Q: What does HSE06 hybrid DFT give for a (100) film of AgAlO2 (about 11 Å thick)?
A: The E_vac − E_CBM is 4.40 eV.

Q: What does HSE06 hybrid DFT give for the ordered Cd0.4Zn0.6S0.2Se0.8(100) surface in No. 5 (4.6-Å-thick slab)?
A: The E_vac − E_CBM is 4.20 eV.

Q: What does rev-vdW-DF2 give for the ordered Sn0.5Ge0.5O2(110) surface in No. 109 (9.2-Å-thick slab)?
A: The E_vac − E_CBM is 6.34 eV.

Q: What does DFT (PBEsol) give for the (100) surface of Pb2CdS3 in Imm2 (4.2 Å film)?
A: The E_vac − E_CBM is 3.34 eV.

Q: What does DFT (PBEsol) give for the CsTaSBr4(100) surface in No. 5 (16.9-Å-thick slab)?
A: The E_vac − E_CBM is 4.61 eV.

Task: estimate the WC result for a slab model of the (110) surface of zirconium(IV) oxide (ZrO2) (thickness of about 7 Å, with substitution of the outermost Zr by Sn).
Answer: E_vac − E_CBM 4.26 eV

Q: What does DFT-LDA give for a (101)-oriented surface of germanium (Ge) in No. 136 (d_slab = 9.7 Å, hydrogen termination)?
A: The E_vac − E_CBM is 3.56 eV.

Task: estimate the rVV10 result for a two-dimensional structure of plumbous oxide (PbO) in No. 186 (N = 4 layers) (remark: doubtful).
Answer: E_vac − E_CBM 2.69 eV

Task: estimate the DFT-LDA result for the RbZnP(11-20) surface in No. 194 (4.1-Å-thick slab).
Answer: E_vac − E_CBM 1.76 eV

Q: What does r2SCAN meta-GGA give for the MnFe2F8(101) surface in No. 121 (8.7-Å-thick slab) (remark: not the ground state)?
A: The E_vac − E_CBM is 7.36 eV.

Task: estimate the GAM result for the InCu3O2(010) surface in No. 64 (11.0-Å-thick slab).
Answer: E_vac − E_CBM 3.99 eV

Q: What does r2SCAN meta-GGA give for the (010) surface of Cd2Hg2ZnS5 in Cm (4.1 Å film)?
A: The E_vac − E_CBM is 3.94 eV.

Q: What does DFT-LDA give for a two-dimensional structure of molybdenum(IV) telluride (MoTe2) in No. 186 (N = 2 layers)?
A: The E_vac − E_CBM is 4.05 eV.
Measurements on MoTe2 (P63/mmc) find an electron affinity of 4.14 eV (film, 5.6 nm, UPS valence edge combined with the Tauc gap).

Q: What does r2SCAN meta-GGA give for a two-dimensional structure of MgTeMoO6?
A: The E_vac − E_CBM is 4.74 eV.

Q: What does DFT-LDA give for the K2CaBr4(100) surface in No. 12 (12.2-Å-thick slab)?
A: The E_vac − E_CBM is 2.04 eV.

Task: estimate the rVV10 result for a two-dimensional structure of Sb6S2Se2Te5 in No. 12 (N = 2 layers).
Answer: E_vac − E_CBM 4.80 eV

Q: What does HSE06 hybrid DFT give for the LaBrI2(010) surface in No. 11 (11.4-Å-thick slab)?
A: The E_vac − E_CBM is 3.09 eV.

Q: What does HSE06 hybrid DFT give for the BaGaGeH(11-20) surface in No. 156 (8.6-Å-thick slab)?
A: The E_vac − E_CBM is 2.89 eV.

Task: estimate the r²SCAN+D3(BJ) result for a sheet of GaAlSe3 in Cmc21 (2 layers).
Answer: E_vac − E_CBM 3.97 eV

Q: What does r2SCAN meta-GGA give for the YScIn2N4(110) surface in No. 99 (7.0-Å-thick slab)?
A: The E_vac − E_CBM is 3.00 eV.

Q: What does HISS give for the BaPb2F5I(100) surface in No. 129 (9.0-Å-thick slab)?
A: The E_vac − E_CBM is 3.10 eV.

Task: estimate the DFT (PBEsol) result for the ordered Sn0.25Ge0.75S0.5Se0.5(11-20) surface in No. 160 (3.9-Å-thick slab).
Answer: E_vac − E_CBM 3.85 eV

Task: estimate the vdW-DF-C09 result for the Ca2HfO4(100) surface in No. 55 (5.7-Å-thick slab).
Answer: E_vac − E_CBM 2.87 eV

Q: What does LAK give for the ordered Ge0.75Si0.25(010) surface in No. 11 (d_slab = 11.8 Å, hydrogen termination)?
A: The E_vac − E_CBM is 3.12 eV.

Q: What does HSEsol give for the (100) surface of Mg2ZnO3 in Cmc21 (9.8 Å film)?
A: The E_vac − E_CBM is 2.46 eV.

Task: estimate the r2SCAN meta-GGA result for the (010) surface of Mg2Cd3STe4 in Cm (4.5 Å film).
Answer: E_vac − E_CBM 3.15 eV

Q: What does TM give for the CaHOAt(010) surface in No. 12 (8.3-Å-thick slab)?
A: The E_vac − E_CBM is 2.20 eV.

Q: What does DFT (PBEsol) give for the (010) surface of YCuSTe in P21/c (3.7 Å film)?
A: The E_vac − E_CBM is 2.78 eV.

Q: What does r2SCAN meta-GGA give for the Rb2NiCl5(100) surface in No. 107 (7.0-Å-thick slab)?
A: The E_vac − E_CBM is 5.87 eV.

Q: What does HSE06 hybrid DFT give for the BaCaZnAs2(110) surface in No. 36 (16.7-Å-thick slab)?
A: The E_vac − E_CBM is 1.67 eV.

Task: estimate the DFT (PBEsol) result for the Rb2AuCuTe2(010) surface in No. 12 (8.1-Å-thick slab).
Answer: E_vac − E_CBM 3.09 eV

Task: estimate the HISS result for the AgMnBr3(010) surface in No. 12 (12.2-Å-thick slab).
Answer: E_vac − E_CBM 3.61 eV